Simulation summary

Task: estimate the DFT-PBEsol result for MnFeNiAl (F-43m).
Answer: calculated band gap 0.0 eV

Q: What does DFT-PBEsol give for tetragonal AlZn2Hf (P4/mmm, #123)?
A: The bulk modulus is 116 GPa.

Task: estimate the EAM (force field) result for orthorhombic Ni2PdCo (Pmm2, #25) (-1.2% equibiaxial strain in (010)).
Answer: strain energy per atom 3.485 meV per atom and average in-plane stress (tensile positive) -3.968 GPa

Task: estimate the PET-MAD-S 1.6 (machine-learned potential) result for hexagonal ordered Ti0.5Hf0.5C (P63mc, #186).
Answer: wavenumber of the lowest-lying optical phonon at the Brillouin zone centre (negative if imaginary) 88.12 cm-1

Q: What does rev-vdW-DF2 give for 1T-nickel ditelluride?
A: The N(E) within ~0.2 eV of EF is 0.561 states/eV per atom and the ⟨vF⟩ is 5.774 10⁵ m/s.

Task: estimate the DFT-PBE result for hexagonal ordered Sn0.5Ge0.5 (P63mc, #186).
Answer: wavenumber of the lowest-lying optical phonon at the Brillouin zone centre (negative if imaginary) 37.98 cm-1

Task: estimate the rSCAN result for wurtzite indium(III) antimonide (P63mc, #186) (+2.4% equibiaxial strain in (11-20)).
Answer: volume 36 Å³/atom
In experiments on unstrained InSb (F-43m), the volume is 34.12 Å³/atom (diffraction).

Task: estimate the DFT (LDA) result for Sn4C3Ge (R3m) (+0.8% biaxial strain in the (0001) plane).
Answer: N(E) within ~0.2 eV of EF 0.126 states/eV per atom and average in-plane stress (tensile positive) 1.460 GPa

Q: What does DFT-PBE give for cubic Cu2Au (Fm-3m, #225)?
A: The volume is 17 Å³/atom.

Task: estimate the DFT-PBEsol result for rhombohedral ordered AlP0.5As0.5 (R3m, #160) (under uniaxial strain of -1.5% in the [0001] direction) (remark: without LO-TO splitting).
Answer: highest optical phonon frequency at Γ 425 cm-1

Task: estimate the DFT-PBEsol result for tetragonal AuHf2 (I4/mmm, #139) (-0.75% equibiaxial strain in (001)) (remark: without LO-TO splitting).
Answer: highest optical phonon frequency at Γ 167 cm-1

Task: estimate the PW91 result for cubic Mo (molybdenum) (Fm-3m, #225).
Answer: N(E) within ~0.2 eV of EF 1.288 states/eV per atom and ⟨vF⟩ 5.304 10⁵ m/s

Q: What does DFT-PBE give for tetragonal PbZrSr2O6 (P4/mmm, #123)?
A: The mass per unit volume is 6.285 g/cc, the average nearest-neighbour interatomic distance is 2.268 Å, the lattice parameter along the a axis is 4.230 Å, the c is 8.413 Å and the mean bond length between the Pb site and its 6 nearest neighbours is 2.126 Å.

Q: What does SevenNet-l3i5 (machine-learned potential) give for orthorhombic CuInO (Cmme, #67) (remark: doubtful: it relaxed to a cell whose proportions differ from the given one's by over 8%)?
A: The volume is 18 Å³/atom.

Task: estimate the PET-OMat-S (machine-learned potential) result for hexagonal RuPdSi (P-62m, #189).
Answer: volume 14 Å³/atom

Task: estimate the GW (G0W0@PBE) result for rhombohedral SnCaF6 (R-3, #148).
Answer: calculated Eg^dir 9.590 eV

Q: What does PBE+D3 give for trigonal ordered ZnSe0.5Te0.5 (P3m1, #156) (-0.5% equibiaxial strain in (11-20))?
A: The strain energy per atom is 0.587 meV per atom and the average in-plane stress (tensile positive) is -0.416 GPa.

Q: What does PET-OMat-S (machine-learned potential) give for trigonal RhRu5 (P-3m1, #164) (+1.2% equibiaxial strain in (0001))?
A: The strain energy per atom is 7.092 meV per atom and the average in-plane stress (tensile positive) is 6.503 GPa.

Q: What does vdW-DF-cx give for cubic RuMo (Pm-3m, #221) (remark: doubtful)?
A: The net spin moment is 0.0 μB per atom.

Q: What does DFT-PBE give for orthorhombic Cd7S3Se2Te2 (Imm2, #44)?
A: The average electron effective mass is 0.07 m₀.

Q: What does PET-OMat-S (machine-learned potential) give for WGeSi (I4mm) (-2% biaxial strain in the (001) plane)?
A: The volume is 14 Å³/atom.

Q: What does DFT-PBEsol give for monoclinic ZrMg4SiO8 (C2/m, #12)?
A: The formation enthalpy is -2.9 eV atom⁻¹.

Task: estimate the DFT-PBE result for zinc blende cadmium telluride (F-43m, #216) (at a pressure of 4 GPa).
Answer: average electron effective mass 0.07 m₀
As measured, CdTe (zincblende, F-43m) at ambient pressure has an electron mass of 0.1 m_e (300 K).

Q: What does DFT-PBEsol give for a sheet of Sb6SSe2Te6?
A: The calculated band gap is 0.8 eV.

Q: What does AM05 give for tetragonal AgHf2 (I4/mmm, #139) (-1.5% equibiaxial strain in (001))?
A: The volume is 20 Å³/atom.

Q: What does DFT-PBE give for tetragonal WHfO5 (I4mm, #107) (at a pressure of 3 GPa)?
A: The lattice parameter along the a axis is 5.306 Å, the c is 9.511 Å, the mass per unit volume is 5.486 g/cc, the average nearest-neighbour interatomic distance is 1.867 Å, the shortest Hf–neighbor distance in the first coordination shell is 1.972 Å and the longest Hf bond length in the first coordination shell is 2.008 Å.

Task: estimate the PET-MAD-S 1.6 (machine-learned potential) result for hexagonal ScY (P-6m2, #187) (-1.2% equibiaxial strain in (0001)).
Answer: strain energy per atom 2.391 meV per atom and average in-plane stress (tensile positive) -1.104 GPa

Task: estimate the CHGNet 0.3.0+D3(BJ) (machine-learned potential) result for zinc-blende GaAs (F-43m).
Answer: volume 22 Å³/atom
In experiments on it, the volume is 22.59 Å³/atom (diffraction).

Task: estimate the DFT-PBEsol result for FeCoPt3Ni3 (P-4m2).
Answer: net spin moment 1.0 μB per atom

Task: estimate the DFT-PBE result for cubic perovskite barium tin oxide.
Answer: volume 15 Å³/atom
In the lab, it shows a volume of 13.87 Å³/atom (diffraction).

Task: estimate the PET-MAD-S 1.6 (machine-learned potential) result for Al3B5As8 (Cm).
Answer: formation enthalpy 0.0 eV atom⁻¹

Q: What does DFT-PBEsol give for hexagonal lithium iodide?
A: The mass per unit volume is 3.491 g/cc, the average nearest-neighbour interatomic distance is 2.744 Å, the lattice parameter along the a axis is 4.497 Å, the c is 7.270 Å and the mean bond length between the I site and its 4 nearest neighbours is 2.745 Å.
Experiment gives LiI (Fm-3m) a density of 4.08 g/cm³ (theoretical density). Experiment gives LiI (P63mc) a = 4.514, c = 7.311 Å (film, X-ray diffraction).